DFT results

testibiopalladite (PdSbTe) was studied in revTPSS, where its theoretical bandgap equals 0.0 eV. Experimentally, PdSbTe (cobaltite type) has a band gap of 0 eV (a metal, no gap).

Within DFT-PBE, B2 CoTi in Pm$\bar{3}$m is found to have a length of lattice vector a of 2.985 Å, a ρ$_{calc}$ of 6.667 g/cm³, an avg. NN distance r$_{NN}$ of 2.585 Å and an average nearest-neighbor distance around Co (CN = 8) of 2.585 Å. Experimentally, CoTi (Pm-3m) has a = 2.991 Å.

Within PW91, a neutral Ca vacancy in CaF2 in Fm-3m (24-atom cell) is found to have a total magnetization of the cell of 2 μ_B and a largest local spin magnetic moment μ$_{spin}$ of 0.177 μ_B.

Within r²SCAN+rVV10, the (110) face of ordered CdS$_{0.5}$Se$_{0.5}$ in P4/mmm (slab thickness = 5.5 Å) (remark: doubtful: it includes the strain energy of another functional's geometry) is found to have a surface energy σ of 0.4 J m⁻².

Within DFT-PBEsol, the (010) surface of SnSiO4 in Cmmm (13.0 Å film) (remark: doubtful: it includes the strain energy of another functional's geometry) is found to have a surface energy σ of 1.2 J m⁻².

Within DFT (LDA), a neutral N vacancy in Ti4ZnSnN2 in P-6m2 (32-atom cell, from the pure elements) is found to have a formation energy of 5.3 eV.

A free-standing 2D crystal of FeMn$_2$O$_6$ in Cmce (2-layer stack) was studied in PBE+D3(BJ) (remark: not the ground state), where its net spin moment equals 0.9 μB per atom.

The (11$\bar{2}$0) face of ordered Sc$_{0.5}$Al$_{0.5}$N in R3m (slab thickness = 11.5 Å) was studied in BLYP, where its electron affinity equals 2.0 eV.

The (100) face of B$_2$CoMn in Pmn2$_1$ (slab thickness = 7.6 Å) was studied in DFT-PBE, where its electron work function equals 5.0 eV.

SiGe in Iba2 was studied in DFT-r2SCAN (remark: doubtful: it includes the strain energy of another functional's geometry), where its formation energy equals 0.2 eV/atom.

Within MACE-MPA-0 (machine-learned potential), ordered Ba$_{0.5}$Ca$_{1.5}$ZnN$_2$ in Amm2 is found to have a formation energy of -0.6 eV/atom.

A free-standing 2D crystal of HfSe$_4$V in P2/m (number of layers: 1) was studied in PBE+D3(BJ), where its net spin moment equals 0.2 μB per atom.

Within DFT-PBEsol, a (11-20) film of HfZr (about 8 Å thick, with Mg for the outermost Hf) is found to have a density of states N(E) averaged over approximately E$_F$ ± 0.2 eV of 1.151 states/eV per atom.

The (11$\bar{2}$0) face of ordered Cd$_{0.5}$Zn$_{0.5}$S in P3m1 (slab thickness = 4.0 Å) was studied in DFT-PBE, where its theoretical bandgap equals 2.6 eV.

CdMn3Se4 in P3m1 (under +2.4% of biaxial strain in the (0001) plane) was studied in DFT-PBE, where its largest local spin magnetic moment μ$_{spin}$ equals 4.395 μ_B.

Within DFT-PBEsol, the (11$\bar{2}$0) face of AlB2-type B$_2$Mg in P6/mmm (slab thickness = 6.2 Å) (remark: doubtful: it includes the strain energy of another functional's geometry) is found to have a surface energy σ of 2.5 J m⁻².

Within PBE0@PBE, the (11$\bar{2}$0) face of AlBN$_2$ in P3m1 (slab thickness = 8.6 Å) is found to have an ionization potential of 6.4 eV.

The (010) surface of PtPdSi2 in Pmn21 (11.1 Å film) was studied in DFT-PBEsol, where its surface energy σ equals 1.8 J m⁻².

Within DFT-PBE, a C$_{\mathrm{i}}^{0}$ center in ordered Hf$_{0.25}$Zr$_{0.5}$Ti$_{0.25}$N in R3m (supercell size: 32 atoms) is found to have a maximum atomic displacement in the host lattice of 1.419 Å.

Within DFT-PBEsol, As$_2$Cd$_4$S in P3m1 is found to have a density of states N(E) averaged over approximately E$_F$ ± 0.2 eV of 0.089 states/eV per atom.

A sheet of Hf2ZrTiS8 in C2/m (2 layers) was studied in GLLB-SC, where its theoretical smallest valence-to-conduction band gap at the same k-point equals 1.360 eV.

CO$_6$Si$_2$ in C2 was studied in RPBE, where its theoretical maximum gap around the Fermi energy equals 6.277 eV and its theoretical energy of the lowest unoccupied state relative to the highest occupied state equals 6.277 eV.

The (001) face of alpha-cristobalite O$_2$Si (slab thickness = 5.3 Å) was studied in SevenNet-l3i5 (machine-learned potential), where its surface energy σ equals 1.9 J m⁻². In experiments on O2Si (phase not stated), the mean surface energy is 0.287 J/m² (surface free energy in vacuo).

NaCl-type OSr was studied in DFT-r2SCAN, where its theoretical bandgap equals 3.7 eV. In the lab, it shows a band gap of 5.8 eV.